DFT results

## monoclinic Ti2IrAl5 (C2/m)
TM results
V/N: 15.1 Å³ per atom

## beta-tetrathiafulvalene (C6H4S4)
r2SCAN+D3(BJ) results
V/N: 14.2 Å³ per atom
observed: volume = 14.46 Å³/atom (100 K, diffraction)

## tetragonal GdNi2P2 (I4/mmm), +1.6% uniaxial strain along [100], other dimensions held
EV93 results
net magnetization: 1.38 μB per atom

## hexagonal Ni7Cu2 (P-62m)
MACE-MPA-0 (machine-learned potential) results
incompressibility: 176 GPa

## rhombohedral NiNbO3 (R-3c)
HSE06 results
calculated energy gap: 0.00 eV

## tetragonal SrNiIrSn2 (P4/nmm)
r2SCAN results
V/N: 21.8 Å³ per atom

## trigonal BaY2Se3 (P-3m1), P-3m1 order
TM results
mean density of states in a window of roughly ±0.4 eV centred on EF: 0.407 states/eV per atom

## tetragonal Mn2CoAl3 (P4/mmm)
LDA results
remark: doubtful: it relaxed to a cell whose proportions differ from the given one's by over 8%
ΔEf: -0.34 eV/atom